Simulation summary

manganese telluride (MnTe) [P63/mmc, hexagonal], P = 6 GPa
functional: DFT (PBE)
calculated bandgap energy: 0.00 eV
measured: MnTe (P63/mmc): band gap 1.3 eV (roughly, an indirect gap, at liquid-helium temperature, on a bulk sample)

In3GaSe3S [P3m1], +1% biaxial strain in the (0001) plane, other dimensions held
functional: PBE0@PBE
calculated bandgap energy: 1.54 eV